DFT results

iron zirconium chloride (FeZrCl6) [P-31c, No. 163] by DFT-PBE => volume 30.0 Å³/atom; vs observed: volume 25.20 Å³/atom (diffraction)
potassium cobalt selenide (K2CoSe2) [Ibam, No. 72] by r²SCAN+rVV10 => volume 28.2 Å³/atom